Computed values

At the rVV10 level, MoWO<sub>6</sub> in Pm (remark: without LO-TO splitting) shows a highest phonon wavenumber at q = 0 (without LO–TO splitting) of 1001 1/cm.

In the lab, MoB (Cmcm) shows a = 3.142, b = 8.496, c = 3.072 Å (on the paper's own axes) and a density of 8.4 g/cm³ (β). At the r2SCAN level, β-MoB shows a unit cell dimension a of 3.150 Å, a length of lattice vector b of 8.505 Å, a c lattice constant of 3.084 Å, a theoretical density of 8.580 g cm⁻³, an average nearest-neighbor distance ⟨d<sub>NN</sub>⟩ of 2.083 Å and a minimum atomic pair distance r<sub>min</sub> of 1.847 Å.